Q: What does MACE-MPA-0 (machine-learned potential) give for ScAlO3 (R3c, #161) (at 2 GPa)?
A: The lowest optical phonon at the zone centre (negative if imaginary) is 228.5 cm⁻¹.

Q: What does PBEsol give for Al2TaSbO8 (Cm)?
A: The lowest optical phonon at the zone centre (negative if imaginary) is 101.6 cm⁻¹.

Task: estimate the HSE06@PBE result for alpha-NaS (P-62m) (-1% biaxial strain in the (0001) plane).
Answer: computed smallest direct gap 2.736 eV

Task: estimate the MACE-MPA-0 (machine-learned potential) result for HfZrS3O (Immm, #71) (Imm2 order with 57% unlike pairs).
Answer: highest zone-centre vibration of the computed cell 442.6 cm⁻¹ and energy relative to the Amm2 order 109.7 meV/atom

Q: What does PET-OMAD-S (machine-learned potential) give for YIn2Cu3O6 (C2/m, #12)?
A: The volume is 14.1 Å³ per atom.

Q: What does GFN1-xTB (tight binding) give for GeSi5C6 (P3m1, #156)?
A: The volume is 11.4 Å³ per atom.

Q: What does CHGNet 0.3.0 (machine-learned potential) give for Sr2Mn2O5 (P4/mmm, #123) (started as Cmmm) (remark: not the ground state)?
A: The volume is 13.4 Å³ per atom.
When Sr2Mn2O5 (Pbam) is measured, the volume is 12.58 Å³/atom (diffraction).

Q: What does PBE give for K2CuFeBr6 (P4/mmm, #123)?
A: The computed band gap is 0.00 eV.

Q: What does PET-MAD-S 1.6 (machine-learned potential) give for NaBiS2 (R-3m, #166)?
A: The volume is 24.0 Å³ per atom.

Task: estimate the HSE06 result for wurtzite GaP (P63mc, #186).
Answer: computed band gap 2.10 eV
Experiment gives GaP (P63mc) a band gap of 2.19 eV (nanostructure, film, 10 K, photoluminescence excitation).

Q: What does PBE give for tetragonal SrRuO3 (I4/mcm, #140) (+1% uniaxial strain along [110])?
A: The density of states within about 0.2 eV of the Fermi level is 0.447 states/eV per atom, the spin polarisation near the Fermi level is -35.62 %, the largest spin moment on one atom is 1.310 μB, the energy relative to the unstrained cell is 0.830 meV/atom and the uniaxial stress, positive in tension is 2.257 GPa.
In the lab, unstrained SrRuO3 (perovskite, Pnma) shows an ordered moment of 1.4 μB (for Ru, neutron diffraction).

Q: What does HSE06 give for HfMo2TiO8 (P2/m, #10) (+0.5% uniaxial strain along [001])?
A: The net moment is 0.33 μB per atom.